DFT results

At the r2SCAN level, SrSnO3 (space group Imma, #74) shows an atomic volume of 13.3 Å^3/atom. Experiment gives SrSnO3 (Pnma) a volume of 13.07 Å³/atom (diffraction). At the r2SCAN level, Ti3Zn2Cd (space group Cmmm, #65) (remark: doubtful) shows an atomic volume of 16.5 Å^3/atom. According to MVS, CsYSeTe (space group R3m, #160) (remark: doubtful) has a harmonic average of the effective mass of holes over crystal directions of 0.541 mₑ. At the HSE06 level, BaSr5SSe3Te2 (space group Cm, #8) (-2.4% axial strain in the [100] direction) shows a minimum optical phonon frequency ω_min at the Γ point (imaginary modes negative) of 49.33 cm⁻¹. According to PBEsol, GdLaON (space group P2/m, #10) has an incompressibility of 147 GPa. According to r2SCAN, Y3RuAl3Sn2 (space group P-62m, #189) has a mass per unit volume of 5.768 g/cm³, a mean distance to the closest neighbouring atom of 2.800 Å, an a-axis length of 7.230 Å, a lattice parameter c of 4.364 Å and a mean bond length between the Y site and its 11 nearest neighbours of 3.241 Å. At the r2SCAN level, Sb2Ti4O11 (space group C2/m, #12) shows a highest zone-center phonon frequency of the computed cell of 924.5 cm⁻¹. According to PBEsol+DMFT, La2CoSi (space group R3m, #160) has a largest persistent d-electron local moment in the paramagnet of 0.137 μ_B, an instantaneous d-shell moment (maximum over sites) of 1.437 μ_B and a mass enhancement factor of 1.097. At the SevenNet-0 (machine-learned potential) level, InAl2NP2 (space group Cm, #8) (remark: without LO-TO splitting) shows a highest Γ-point phonon frequency of 573 cm⁻¹. According to r2SCAN+rVV10, Zr2SSe2Te (space group Pm) (+2.4% uniaxial strain along [001]) has an atomic volume of 27.3 Å^3/atom. According to r2SCAN+SOC, Cu2GeS3 (space group Imm2) (-1.5% uniaxial strain along [010]) has an atomic volume of 18.2 Å^3/atom. According to AM05, NiCuAl (space group Cmcm, #63) has a N(E) within ~0.2 eV of EF of 0.288 states/eV per atom. According to PET-OMat-S (machine-learned potential), TiWNiAl (space group F-43m) has a formation energy per atom of -0.05 eV per atom. According to PET-MAD-S 1.6+D3(BJ) (machine-learned potential), Fr2Li3Br5 (space group C2/m, #12) has an atomic volume of 31.4 Å^3/atom. According to SCAN, MoRh2Al3 (space group P4/mmm) has a N(E) within ~0.2 eV of EF of 0.639 states/eV per atom. According to HSE06, Mg3Ga2O6 (space group R3m, #160) has a calculated Eg of 4.21 eV. At the TM level, CaLa2SiN (space group P4/mmm, #123) shows a formation energy per atom of -0.87 eV per atom. At the optB88-vdW level, ZnSnSb2 (space group I-42d, #122) shows an atomic volume of 32.5 Å^3/atom. At the r2SCAN level, Na2Al2SSe3 (space group C2, #5) shows a calculated smallest valence-to-conduction band gap at the same k-point of 3.564 eV. At the r2SCAN level, CaInSnH (space group P3m1, #156) shows an atomic volume of 23.0 Å^3/atom. According to r2SCAN, InAl2N3 (space group P3m1, #156) (at 4.5 GPa) (remark: without LO-TO splitting) has a highest Γ-point phonon frequency of 828 cm⁻¹. At the MACE-MPA-0 (machine-learned potential) level, BaLuTe2 (space group P4/mmm) shows a polycrystalline shear modulus in the Voigt-Reuss-Hill approximation of 19.40 GPa, a polycrystalline Young's modulus (Hill) of 50.16 GPa, an elastic stiffness coefficient c11 of 64.53 GPa, an elastic stiffness coefficient c12 of 47.01 GPa, an elastic stiffness coefficient c13 of 8.12 GPa and an elastic stiffness coefficient c33 of 107.0 GPa. According to SCAN+rVV10, A15 Nb3Pt has a formation energy per atom of -0.59 eV per atom. At the r2SCAN level, BaPdSi3 (space group I4mm, #107) shows a 300 K lattice-scattering resistivity in the basal plane of 21.34 μΩ cm, a ρc (phonon-limited, 300 K) of 50.12 μΩ cm, an EPC constant λ of 0.605 and an electron MFP at 300 K of 6.244 nm. At the CAM-B3LYP level, tetragonal YOF ([110], [001] shear strain component = +1.5%) shows a calculated smallest valence-to-conduction band gap at the same k-point of 9.915 eV. Measurements on unstrained YOF (R-3m) find a band gap of 7.2 eV (powder). At the r2SCAN level, Cs3RbPd2Te4 (space group C2, #5) (at 1 GPa) shows a maximum distance from Pd to its first-shell neighbors of 2.671 Å and a volumetric change of -4.059 %. According to optPBE-vdW, Sn2TeS3 (space group R-3m, #166) has an atomic volume of 27.1 Å^3/atom. According to PBEsol, CdSnPAs (space group R3m) has a N(E) within ~0.2 eV of EF of 0.093 states/eV per atom, a polycrystalline shear modulus in the Voigt-Reuss-Hill approximation of 21.52 GPa, a polycrystalline Young's modulus (Hill) of 57.19 GPa, an elastic stiffness coefficient c11 of 95.78 GPa, an elastic stiffness coefficient c12 of 51.04 GPa and an elastic stiffness coefficient c13 of 29.64 GPa. At the r2SCAN+SOC level, LaRuCoAs2 (space group I-4m2) shows an atomic volume of 18.4 Å^3/atom. At the rev-vdW-DF2 level, Sn3Ge4C (space group P3m1, #156) (at 3 GPa) shows a N(E) within ~0.2 eV of EF of 0.095 states/eV per atom. According to WC, SnSi2Ge3 (space group I-4m2, #119) (-2% axial strain in the [001] direction) has a strain energy per atom of 2.619 meV atom⁻¹ and a uniaxial stress (+ tensile, − compressive) of -1.689 GPa. At the PBE0 level, Mg2GeSe4 (space group Fd-3m) (at 3 GPa) shows a calculated Eg of 0.98 eV. When Mg2GeSe4 (orthorhombic, Pnma) at ambient pressure is measured, the band gap is 2.02 eV (single crystal).